| Formula | Space group | Case | lab value | Theory | Remark | Result |
|---|---|---|---|---|---|---|
| CaLaPt4In2 | P-6m2 | (11-20) surface, 4.6 Å film | - | DFT-r2SCAN | - | mean distance to the nearest neighbour 2.717 Å; distance between the film's outermost nuclei 2.589 Å; shortest distance between two atoms 2.652 Å |
| monoclinic Pb$_{3}$Zr$_{2}$TiO$_{9}$ | Cm | substitutional Ag on the Pb site (7-fold site), 1 in 9 | - | r2SCAN+rVV10 | - | substitution energy 3.6 eV |
| AgInTe2 | I-42d | Ti substituting for Ag, 1 in 8 | undoped AgInTe2 (I-42d): band gap 0.95 eV (photoconductivity) | DFT-HSE06 | doubtful: the moment doesn't fit the electron count, so bands are partly filled on this k-mesh | calculated widest gap near the Fermi level 0.861 eV; calculated gap between filled and empty levels 0.000 eV; net spin moment of the cell 2.26 μB; largest spin moment on one atom 1.665 μB |
| L12 YPd$_{3}$ | Pm$\bar{3}$m | (111) slab, 9.4 Å film | - | DFT (LDA) | - | density of states within about 0.2 eV of the Fermi level 0.501 states/eV per atom |
| L21 TiCu$_{2}$Al | - | substitutional Ga on the Ti site, 25% Ga | - | DFT-HSE06 | - | density of states within about 0.4 eV of the Fermi level 0.335 states/eV per atom |
| LaCoPdP2 | - | (110) film, about 8 Å thick ({100} on the underlying tetragonal axes) | - | HISS | - | density of states within about 0.2 eV of the Fermi level 0.403 states/eV per atom |
| Ni3In4 | C2/m | (001) surface, 4.9 Å film | - | DFT-r2SCAN | - | surface energy 1.0 J/m2 |
| rhombohedral Ba$_{7}$Al$_{10}$ | R$\bar{3}$m | - | - | DFT-r2SCAN | - | lattice constant a 6.057 Å; lattice constant c 49.41 Å |
| BaIrNiSi2 | I-4m2 | - | - | MACE-MPA-0 (machine-learned potential) | without LO-TO splitting | highest zone-center phonon 340 cm-1 |
| monoclinic ZrPS | C2/m | substitutional Te on the S site, 1 in 10 | - | DFT-HSE06 | - | density of states within about 0.4 eV of the Fermi level 0.132 states/eV per atom |
| Hf3PAs | Cmcm | - | - | DFT (LDA) | - | calculated band gap 0.0 eV |
| La2GdAl3F18 | Immm | - | - | DFT-PBEsol | - | highest zone-centre vibration of the computed cell 649.6 cm⁻¹; largest spin moment on one atom 6.862 μB; energy of mixing from LaAlF6 and GdAlF6 in the Fm-3m structure 2.481 meV/atom |